Simulation summary

According to GGA-PBE, Mg(i)⁰ in AlScMgO4 (R3m) (biaxial ε∥ = +0.5%, (0001) plane in the ordered lattice's basis, cell size 28 atoms) has a maximum displacement of a host atom from its unrelaxed position of 0.437 Å.
According to GGA-PBE, barium selenite (P2_1/m) (remark: doubtful: it includes the strain energy of another functional's geometry) has an enthalpy of formation of -1.90 eV/atom. Measurements on BaSeO3 (P21/m) find a formation enthalpy of -1041 kJ/mol.
At the GGA-PBEsol level, a (111)-oriented slab of wolfram (thickness ~7 Å, Ti replacing the outermost W atoms) shows a calculated band-gap energy of 0.00 eV.
According to PBE+rVV10L, the (11-20) surface of SiC3 (R3m) (5.6 Å film) has a calculated minimum vertical band gap of 0.488 eV.
At the LDA level, a two-dimensional (2D) nanosheet of arsenic(III) selenide (R-3m) (3 monolayers) shows a cleavage energy of 0.32 J m⁻².
According to GGA-PBEsol, the (11-20) surface of IrRu (R-3m) (6.7 Å thick layer) has a surface energy of 3.39 J m⁻².
At the GGA-PBE level, Bi2InTlF8 (Cm) (remark: doubtful) shows a harmonic average of the effective mass of holes over crystal directions of 1.732 m_e.
At the revPBE level, Fe6As2P (P-6) shows a mean density of states in a window of roughly ±0.4 eV centred on EF of 0.941 states/eV per atom, a degree of spin polarisation around EF of -60.72 % and a largest local magnetic moment (spin contribution) of 2.269 μB.
At the GGA-PBEsol level, the (001) surface of rutile ruthenium oxide (7.8 Å thick layer) (remark: doubtful: it includes the strain energy of another functional's geometry) shows a surface energy of 1.95 J m⁻².
According to PBE+D3(BJ), a neutral Zn vacancy in rhombohedral ZnIn2S4 (R3m) (28-atom cell) has a net spin magnetic moment per cell of 1.999 μB and a largest local magnetic moment (spin contribution) of 0.391 μB.
At the PET-OMat-S (machine-learned potential) level, a neutral Bi vacancy (4-fold site) in BaPd2SbBi (Pmm2) (30-atom cell, from the pure elements) shows a defect formation enthalpy ΔHf of 1.20 eV.
At the PET-OMat-S (machine-learned potential) level, SnGe2CSi8 (Cm) shows an enthalpy of formation of 0.19 eV/atom.